Task: estimate the GW (G₀W₀@PBE) result for ZrSnO4 [Cmmm].
Answer: calculated band gap 3.42 eV

Q: What does MS2 give for Zr$_{2}$CN [P4/mmm]?
A: The calculated band gap is 0.00 eV.

Task: estimate the DFT-PBE result for Li3Ge2 [P4/mbm].
Answer: density 3.284 g/cm³, mean distance to the nearest neighbour 2.640 Å, lattice constant a 7.434 Å, lattice constant c 3.039 Å and mean distance from the Li site to its first shell of neighbours 2.997 Å

Q: What does r2SCAN+rVV10 give for PtCrO2 [C2/m] (+3% uniaxial strain along [001])?
A: The density of states within about 0.4 eV of the Fermi level is 0.162 states/eV per atom and the largest spin moment on one atom is 2.803 μB.

Task: estimate the PET-OMat-S (machine-learned potential) result for NiCuAl [F-43m] (remark: without LO-TO splitting).
Answer: highest zone-center phonon frequency 288 cm-1

Q: What does PBE+U give for NiVOF$_{5}$ [P3$_{2}$]?
A: The lattice constant a is 5.215 Å and the lattice constant c is 13.39 Å.

Q: What does TASK give for WMo$_{3}$S$_{6}$Se$_{2}$ [Cm] (at 1.5 GPa)?
A: The hole mass (harmonic mean over directions) is 0.663 m_e.

Task: estimate the revPBE+D3(BJ) result for Sb$_{2}$STe$_{2}$ [R3m].
Answer: calculated smallest direct gap 0.253 eV

Q: What does PBE+D3(BJ) give for GaAlO$_{3}$ [R3m] (-2% uniaxial strain along [1-100])?
A: The volume is 10.4 Å³/atom.

Task: estimate the DFT (r2SCAN) result for MoCoSi [P$\bar{6}$2m] (+0.75% uniaxial strain along [11-20]).
Answer: density of states within about 0.2 eV of the Fermi level 0.931 states/eV per atom

Q: What does DFT-PBE give for KLaZr$_{2}$O$_{6}$ [Pmm2]?
A: The mean electron effective mass is 0.65 m_e.

Q: What does DFT-PBEsol give for ZrHfO$_{4}$ [I$\bar{4}$m2]?
A: The formation energy is -3.58 eV/atom.

Q: What does DFT (r2SCAN) give for MnHg [Pm-3m]?
A: The net magnetic moment is 0.00 μB/atom.

Q: What does SCAN give for Ca$_{3}$Au$_{3}$SbPAs [P$\bar{6}$] (remark: doubtful)?
A: The density of states within about 0.2 eV of the Fermi level is 0.069 states/eV per atom.

Task: estimate the DFT (r2SCAN) result for Fe$_{7}$PtMnNi$_{5}$ [P4mm].
Answer: net magnetic moment 1.89 μB/atom

Q: What does DFT-PBE give for MgZn [P$\bar{6}$m2] (+1.5% biaxial strain in the (0001) plane)?
A: The density of states within about 0.2 eV of the Fermi level is 0.301 states/eV per atom and the mean Fermi velocity is 11.19 10⁵ m/s.

Task: estimate the revPBE+D3(BJ) result for Si$_{2}$Bi$_{3}$PO$_{14}$ [P1].
Answer: calculated band gap 0.68 eV

Q: What does DFT (r2SCAN) give for HgZnSe$_{2}$ [R3m]?
A: The lowest optical phonon at the zone centre (negative if imaginary) is 30.04 cm⁻¹.

Q: What does hybrid DFT (HSE06) give for GeS [Fm-3m] (on the lattice of GeSe)?
A: The calculated band gap is 0.49 eV.
As measured, unstrained GeS (phase not stated) has a band gap of 1.65 eV (direct).

Task: estimate the DFT (r2SCAN) result for Ge$_{3}$Si [P2/m].
Answer: volume 22.0 Å³/atom

Q: What does DFT-PBEsol give for BaCuSnO$_{4}$ [I4mm] (remark: doubtful)?
A: The density of states within about 0.2 eV of the Fermi level is 0.144 states/eV per atom.

Q: What does DFT-PBEsol give for beta-cobalt metal?
A: The volume is 10.4 Å³/atom.
Experimentally, Co (Fm-3m) has a volume of 11.13 Å³/atom (291 K, diffraction).

Q: What does PET-OMAD-S (machine-learned potential) give for W$_{4}$Mo$_{2}$Ir$_{3}$Ag$_{3}$ [Pm] (-1% biaxial strain in the (001) plane)?
A: The volume is 15.0 Å³/atom.

Q: What does DFT (r2SCAN) give for WMoN$_{2}$ [R3] (+2.4% biaxial strain in the (11-20) plane)?
A: The density of states within about 0.4 eV of the Fermi level is 0.467 states/eV per atom.